Ga3As2Sb (space group Cm) | PBEsol | average volume per atom 24.6 Å^3/atom
HfV3Si8 (space group Amm2) | PBE | average volume per atom 14.0 Å^3/atom
LaYAl2O6 (space group P4/mmm) | PBEsol | average volume per atom 10.3 Å^3/atom
YInAlGaO6 (space group R3) | r2SCAN | average volume per atom 10.7 Å^3/atom
Ga6AlSb7 (space group Imm2), -0.5% biaxial strain in the (001) plane | MACE-MPA-0 (machine-learned potential) | average volume per atom 29.7 Å^3/atom
α-quartz silica | r2SCAN+D3(BJ) | average volume per atom 12.3 Å^3/atom; vs measured: volume 12.56 Å³/atom (diffraction)
ScTi2FeO6 (space group R3) | MACE-MPA-0 (machine-learned potential) | average volume per atom 11.1 Å^3/atom
SnSi2 (space group I4/mmm) | PW91 | average volume per atom 20.0 Å^3/atom
RuW7 (space group Im-3m) | PBEsol | average volume per atom 15.5 Å^3/atom
beta-NiZn (space group Pm-3m) | PBE | average volume per atom 12.0 Å^3/atom; vs measured: volume 12.30 Å³/atom (diffraction)
ordered Mg0.5Zn0.5O (space group R-3m), +2% biaxial strain in the (0001) plane | rigid-ion Morse (force field) | average volume per atom 9.5 Å^3/atom
Nb3Te4 (space group P6_3/m), -3% uniaxial strain along [1-100] | PBE | average volume per atom 26.1 Å^3/atom; vs measured: unstrained Nb3Te4 (P63/m): volume 25.69 Å³/atom (diffraction)
Cu4SiCO6 (space group C2) | MACE-MPA-0 (machine-learned potential) | average volume per atom 14.9 Å^3/atom
ordered Cd0.5Zn0.5S0.5Se0.5 (space group P3m1), +3% biaxial strain in the (11-20) plane | Stillinger-Weber (force field) | average volume per atom 24.4 Å^3/atom
ordered PbGeSe1.5Te1.5 (space group Cm) | PET-OMat-S (machine-learned potential) | average volume per atom 29.1 Å^3/atom
rock-salt lead sulfide | SCAN | average volume per atom 26.4 Å^3/atom; vs measured: volume 26.15 Å³/atom (diffraction)